Calculated properties

| compound | symmetry | system | functional | remark | E_f [eV per atom] | expt. |
|---|---|---|---|---|---|---|
| ordered Sn0.25Ge0.25Si0.5O2 | No. 5 | - | r2SCAN | - | -2.32 | - |
| intermetallic Ga2Cu | No. 123 | - | PBE | - | 0.02 | - |
| Ru5Co3Al8 | Pmmm | - | PBEsol | - | -0.63 | - |
| ordered Hg0.5Zn0.5Te | No. 156 | - | vdW-DF-cx | - | -0.18 | - |
| Ti3PtSi4 | Pm | - | PBE | doubtful: it includes the strain energy of another functional's geometry | -0.58 | - |
| Zr2HfCN2 | No. 156 | - | PET-OMat-S (machine-learned potential) | - | -1.57 | - |
| titanium zirconium tantalum selenide (TiZr2TaSe8) | No. 12 | - | PBEsol | doubtful: it includes the strain energy of another functional's geometry | -1.12 | - |
| GeSi2O6 | C2 | - | PBE+D3(BJ) | doubtful: it includes the strain energy of another functional's geometry | -2.41 | - |
| NiCdSeTe | No. 160 | - | PET-OMat-S (machine-learned potential) | - | -0.15 | - |
| W2SeTe3 | P3m1 | - | PET-OMAD-S (machine-learned potential) | doubtful: it includes the strain energy of another functional's geometry | -0.16 | - |
| indium selenide (InSe) | No. 194 | - | PET-MAD-S 1.6 (machine-learned potential) | - | -0.48 | InSe (R3m): formation enthalpy -118 kJ/mol (powder, 298 K, standard enthalpy from Barin's thermochemical tables) |
| titanium molybdenum selenide (TiMoSe4) | No. 187 | - | SevenNet-l3i5 (machine-learned potential) | doubtful: it includes the strain energy of another functional's geometry | -0.83 | - |
| NbVCP | No. 160 | - | BLYP | doubtful: it includes the strain energy of another functional's geometry | -0.55 | - |
| ordered Al0.6Ga0.4P0.2As0.8 | No. 160 | - | PBE+D3(BJ) | - | -0.42 | - |
| orthorhombic NiSi | No. 62 | - | LAK | doubtful: it includes the strain energy of another functional's geometry | -0.31 | formation enthalpy -20.6 kcal/mol (298 K) |
| Al2Ga4P3Sb3 | No. 115 | P-4m2 order with 44% unlike pairs | LDA | - | -0.23 | - |
| MgSiN2 | R3m | - | vdW-DF-C09 | - | -1.13 | - |
| GeSiCSn | P3m1 | - | PBEsol | - | 0.39 | - |
| BiSbSe3 | No. 160 | - | MACE-MPA-0+D3(BJ) (machine-learned potential) | - | -0.38 | - |
| scandium vanadium bromide (ScVBr6) | No. 162 | - | r2SCAN | doubtful: it includes the strain energy of another functional's geometry | -1.64 | - |
| NiGeSTe | R3m | - | PET-OMat-S (machine-learned potential) | - | -0.07 | - |
| Zn5S2Se2Te | I-4m2 | - | PET-OMAD-S+D3(BJ) (machine-learned potential) | - | -0.63 | - |
| intermetallic EuMnIn4 | No. 51 | - | PBE+U | - | -0.14 | - |
| SrYIr4C4 | F222 | - | PET-MAD-S 1.6 (machine-learned potential) | - | 0.07 | - |
| titanium tantalum niobium nitride (TiTaNb2N4) | No. 123 | - | PBEsol | - | -1.34 | - |
| Ge2SiN4 | Cc | - | MS2 | doubtful: it includes the strain energy of another functional's geometry | -0.46 | - |
| tungsten bismuth iodide (WBiI) | No. 187 | - | rev-vdW-DF2 | - | 0.58 | - |
| LiNbO3-type TaLiO3 | - | - | PBE | - | -2.69 | formation enthalpy -1416 kJ/mol (rhombohedral, powder, 298 K, oxide melt solution calorimetry with thermochemical cycle) |
| strontium osmium gallium oxide (Sr2OsGaO6) | No. 225 | - | r2SCAN | not the ground state | -2.29 | - |
| intermetallic MoCo | No. 123 | - | RPBE | - | 0.13 | - |
| cadmium manganese oxide (CdMnO3) | No. 140 | - | PBE | doubtful: it includes the strain energy of another functional's geometry | -1.37 | - |
| tin tungsten oxide (SnWO5) | No. 107 | - | revPBE | - | -1.50 | - |